Simulation summary

LAK gives Nb6WC2N5 [P3m1, trigonal] (under biaxial strain of +1% in the (0001) plane) (remark: doubtful: it includes the strain energy of another functional's geometry) an energy difference ΔE with respect to the unstrained lattice of -15.88 meV atom⁻¹. MACE-MPA-0 (machine-learned potential) gives GeScSbTe4 [I-4m2, tetragonal] (under uniaxial strain of -0.75% in the [001] direction) an energy difference ΔE with respect to the unstrained lattice of 0.420 meV atom⁻¹ and a uniaxial stress σ (positive in tension) of -0.587 GPa. MACE-MPA-0 (machine-learned potential) predicts that Fe4RhCo3 [P4/mmm, tetragonal] has an elastic modulus C44 of 135.6 GPa. HSE06 gives CsHgBr3 [Pm-3m, cubic] (uniaxial [111] strain of -3%, laterally clamped) a calculated bandgap energy of 0.00 eV. As measured, unstrained CsHgBr3 (trigonal noncentrosymmetric, P32) has a band gap of 3.0 eV (powder, UV-vis diffuse reflectance). PBEsol predicts that CaF2-type cobalt disilicide has a V/N of 12.6 A^3/atom. Experimentally, it has a volume of 12.87 Å³/atom (diffraction). PBE0 gives Mg3Pb5S7Se [R3m] a calculated minimum direct band gap of 1.775 eV. r²SCAN+rVV10 gives LaYFe2O6 [P4/mmm] a near-Fermi-level density of states (DOS, window half-width ≈ 0.2 eV) of 0.305 states/eV per atom, an electron spin polarization in an energy window around E_F of -47.98 % and a largest on-site spin moment of 3.169 μ_B. PBE predicts that CaMg [Pm-3m, cubic] has a near-Fermi-level density of states (DOS, window half-width ≈ 0.4 eV) of 0.854 states/eV per atom and an energy relative to the ordered R-3m structure of -140.2 meV atom⁻¹. LAK predicts that hexagonal WC [P-6m2] has a near-Fermi-level density of states (DOS, window half-width ≈ 0.2 eV) of 0.101 states/eV per atom, a directionally averaged bare plasma frequency of 2.725 eV, a Drude ħω_p (ab-plane component) of 2.631 eV, a ħω_p,c of 2.904 eV, a mean ρ_0 × λ over crystal directions of 39.30 10⁻¹⁶ Ω m² and a ρλ figure of merit for basal-plane transport of 40.65 10⁻¹⁶ Ω m². PBE+D3(BJ) gives β-indium monoselenide [P6_3/mmc, hexagonal] an elastic modulus C33 of 38.05 GPa, an elastic modulus C44 of 8.73 GPa and an isotropic Poisson ratio (VRH) of 0.276. PET-MAD-S 1.6+D3(BJ) (machine-learned potential) predicts that In4P3Sb [Amm2, orthorhombic] has a V/N of 27.4 A^3/atom. PBE+U gives Cs2AgMn3F12 [R-3m, rhombohedral] a magnetic moment of 0.67 μB per atom. PBE gives CdS (cadmium sulphide) [Fm-3m, cubic] (lattice fixed to that of CaS) a mean distance to the closest neighbouring atom of 2.858 Å and an average nearest-neighbor distance at the 6-coordinate Cd site of 2.858 Å. MACE-MPA-0 (machine-learned potential) gives Fe13Mn3 [P4/mmm] (+1.5% biaxial strain in the (001) plane, other dimensions held) an energy difference ΔE with respect to the unstrained lattice of 5.028 meV atom⁻¹ and an average in-plane stress (tensile positive) of 4.599 GPa. PBEsol predicts that V6AlAs [Pm-3] (remark: doubtful: it includes the strain energy of another functional's geometry) has an E_form of -0.31 eV atom⁻¹. r²SCAN+D3(BJ) predicts that Ag2Bi2SO3 [Imm2, orthorhombic] has a m_e* of 0.39 m₀. LDA predicts that SnGePb14 [P-4m2, tetragonal] has an E_form of 0.21 eV atom⁻¹. PBE gives FeNiN [P4/mmm, tetragonal] ((001) in-plane biaxial strain of +1.5%, no out-of-plane cell relaxation) a magnetic moment of 0.83 μB per atom. PET-OMat-S (machine-learned potential) gives RuPd2Co3Si3 [Amm2, orthorhombic] a lowest optical phonon frequency at Γ (imaginary shown as negative) of 100.8 cm-1. PBE predicts that GaBP2 [P-4m2] has a lowest optical phonon frequency at Γ (imaginary shown as negative) of 167.6 cm-1. PET-OMat-S (machine-learned potential) predicts that Zn2NiO3 [P-3m1] has an elastic modulus C44 of 58.91 GPa, a maximum zone-centre vibrational frequency of the computational cell of 505.4 cm-1, an isotropic Poisson ratio (VRH) of 0.330, a longitudinal wave speed c_L in a polycrystal of 6.285 km/s, a polycrystalline transverse sound velocity of 3.167 km/s and an elastic-constant Debye temperature T_D of 492.0 K. PBE predicts that TaSi5Ge6 [C2] has a V/N of 22.9 A^3/atom. SevenNet-0 (machine-learned potential) predicts that WMoN2 [Pmm2] has a G_VRH of 90.17 GPa, an aggregate Young's modulus Y (VRH) of 248.2 GPa, an isotropic Poisson ratio (VRH) of 0.376, a longitudinal wave speed c_L in a polycrystal of 6.088 km/s, a polycrystalline transverse sound velocity of 2.711 km/s and an elastic-constant Debye temperature T_D of 417.0 K. PBE predicts that Ti3VO8 [Immm, orthorhombic] has a V/N of 10.5 A^3/atom. SevenNet-l3i5 (machine-learned potential) gives LaNiAl2 [Cmmm, orthorhombic] (under biaxial strain of +0.75% in the (001) plane) an energy difference ΔE with respect to the unstrained lattice of 0.833 meV atom⁻¹ and an average in-plane stress (tensile positive) of 0.873 GPa. HSE06 gives TiSi5C6 [P3m1, trigonal] a calculated bandgap energy of 1.75 eV. PBEsol gives thortveitite-type indium germanate (under uniaxial strain of +2.4% in the [001] direction) a distance from indium to the furthest atom in its first coordination sphere of 2.218 Å and a ⟨ε_⊥⟩ of -0.798 %. PET-OMAD-S (machine-learned potential) gives In8P7As [Fmm2, orthorhombic] (remark: without LO-TO splitting) a highest phonon wavenumber at q = 0 (without LO–TO splitting) of 335 cm-1. PBEsol predicts that Be [P63/mmc] (+1.6% biaxial strain in the (0001) plane, other dimensions held) has a near-Fermi-level density of states (DOS, window half-width ≈ 0.2 eV) of 0.064 states/eV per atom and an average in-plane stress (tensile positive) of 5.239 GPa. PBEsol predicts that Cu2InGaO4 [P-3m1] has a G_VRH of 43.62 GPa, an aggregate Young's modulus Y (VRH) of 118.9 GPa, an elastic modulus C11 of 187.6 GPa, an elastic modulus C12 of 85.62 GPa and an elastic modulus C13 of 110.5 GPa. PBEsol predicts that Cd2Mn2O7 [Fd-3m, cubic] has a magnetic moment of 0.36 μB per atom. PBE+U predicts that Ba2Sr2V3O10 [Fmm2, orthorhombic] has a magnetic moment of 0.18 μB per atom.